HfO2 (Pbca): calculated and measured properties

Bulk modulus: calculated: DFT-PBEsol 194.7 GPa; MACE-MPA-0 (machine-learned potential) 176.3 GPa; DFT-r2SCAN 218 GPa | measured: 220 GPa (at room temperature, by x-ray diffraction under pressure)
Volume: calculated: revPBE 12.01 Å³/atom; SevenNet-0 (machine-learned potential) 11.65 Å³/atom; DFT-PBE 11.67 Å³/atom; r2SCAN+SOC 13.03 Å³/atom; PET-MAD-S 1.6 (machine-learned potential) 11.57 Å³/atom; DFT-r2SCAN 11.55 Å³/atom; vdW-DF3-opt1 13 Å³/atom; DFT-PBEsol 12.82 Å³/atom; PET-OMAD-S (machine-learned potential) 11.35 Å³/atom; MACE-MPA-0 (machine-learned potential) 13.28 Å³/atom; PET-OMat-S (machine-learned potential) 13.2 Å³/atom; SevenNet-l3i5+D3(BJ) (machine-learned potential) 11.52 Å³/atom; SevenNet-l3i5 (machine-learned potential) 11.69 Å³/atom; PET-OMAD-S+D3(BJ) (machine-learned potential) 12.69 Å³/atom | measured: 11.04 Å³/atom (diffraction)